r²SCAN gives Mn3Co3Ni2 (Immm) a N(E) within ~0.2 eV of EF of 0.804 states/eV per atom, a spin polarisation in the vicinity of the Fermi level of -33.59 % and a maximum local spin moment of 3.436 Bohr magnetons. r²SCAN gives TiPt₂Al₅ (P2/m) an E_f of -0.6 eV atom⁻¹. HSE gives NaAlSiS₄ (I4̄) (constrained to the AgAlSiS₄ lattice) a calculated E_gap of 4.9 eV. r²SCAN predicts that Sr₂LuInTe₄ (P2/m) (1 GPa) has a reflectance at 589 nm of 30.72 %, an optical constant n at 589 nm of 3.399, an Im(ñ) at 589 nm of 0.521, an optical constant n at 193 nm of 1.191 and an Im(ñ) at 193 nm of 2.149. r²SCAN predicts that Cu₂O (dicopper oxide) (Imma) has a length of lattice vector a of 6.620 Å, a unit cell dimension b of 7.477 Å, a unit-cell edge length c of 3.151 Å, a density of 6.094 g cm⁻³, an average distance from each atom to its closest neighbor of 1.863 Å and a smallest first-neighbour distance of oxygen of 1.859 Å. Experiment gives Cu2O (Pn-3m) a density of 6 g/cm³ (293 to 298 K). DD-RSH-CAM predicts that C₂Cl₄N₃P (Cmcm) (1 GPa) has a calculated minimum vertical band gap of 7.000 eV. r²SCAN gives Pb₂SnS₃ (Immm) (initial space group: Immm) a Debye temperature from elastic constants of 246.0 K. GGA-PBEsol gives TiAlMo₁₂ (P2/m) a N(E) within ~0.4 eV of EF of 0.618 states/eV per atom. r²SCAN predicts that MnFeRhGe (F4̄3m) has an E_f of -0.2 eV atom⁻¹. TPSS predicts that Bi₂RuFeO₆ (C2/m) (remark: doubtful: it includes the strain energy of another functional's geometry) has an E_f of -1.0 eV atom⁻¹. GGA-PBEsol predicts that Mg₂Hg₂SeTe₃ (P3m1) has a volume per atom of 33 Å³/atom. SevenNet-l3i5 (machine-learned potential) predicts that BaPb₃S₄ (P4/mmm) has an E_f of -0.9 eV atom⁻¹. evGW@r²SCAN predicts that AuS2TaO7 (Cmcm) has an E_onset (α = 10 μm⁻¹) of 5.817 eV, a reflectance at 589 nm of 9.967 %, an optical constant n at 589 nm of 1.923, an Im(ñ) at 589 nm of 0.000, an optical constant n at 193 nm of 2.514 and an Im(ñ) at 193 nm of 0.286. HSE06+D3(BJ) predicts that C₁₂H₁₀CuN₁₂ (P1̄) has a calculated E_gap of 3.8 eV. r²SCAN gives GdAgOSe (P4/nmm) an electron band mass of 0.24 m₀. r²SCAN gives Sc2MnNi (P4/mmm) a total magnetic moment per atom of 0.9 Bohr magnetons per atom. mBJ predicts that RhSnTe (P21/c) has a calculated minimum vertical band gap of 0.404 eV. r²SCAN predicts that PoCl₂ (P4/mmm) (initialized in the P4/mmm phase) has a volume per atom of 28 Å³/atom. As measured, PoCl2 (Pmmm) has a volume of 23.77 Å³/atom (diffraction). r²SCAN gives YLuMg₂P₂O₂ (P2/m) a direction-averaged hole mass mh (harmonic mean) of 0.623 m₀ and a 50th-percentile optical transition energy of 5.589 eV. HSE predicts that SrRuO₃ (monostrontium ruthenate) (P6₃mc) has a N(E) within ~0.2 eV of EF of 0.448 states/eV per atom. rVV10 gives C₆Al₂Cl₁₀N₂S₄ (P1̄) (3 GPa) (remark: doubtful) a direction-averaged hole mass mh (harmonic mean) of 4.019 m₀. r²SCAN+D3(BJ) predicts that C6H13ClN2 (Cmc21) (at 1 GPa) has a volume per atom of 8 Å³/atom. Experimentally, C6H13ClN2 (Cmc21) at ambient pressure has a volume of 8.63 Å³/atom (295 K, diffraction). GGA-PBEsol gives Os₂PO₅ (I4₁/amd) (ε_[001] = -3%, uniaxial) a volume per atom of 11 Å³/atom. r²SCAN+rVV10 gives SnSi4C (P3m1) (-2% biaxial strain in the (0001) plane) (remark: doubtful) a strain energy per atom of 6.593 meV atom⁻¹.